DFT results

[r2SCAN+rVV10] LaCuSi (space group P63/mmc, no. 194): atomic volume = 21.3 A^3/atom; vs observed: volume = 21.41 Å³/atom (diffraction)